Crystal, Space group, measured, Theory, Volume [Å³ per atom]
cubic SrTiO₃, "Pm3̄m, no. 221", volume = 11.91 Å³/atom (diffraction), rigid-ion Morse (force field), 12
PbGeSe₂, "Pmn2₁, no. 31", -, r2SCAN+rVV10, 26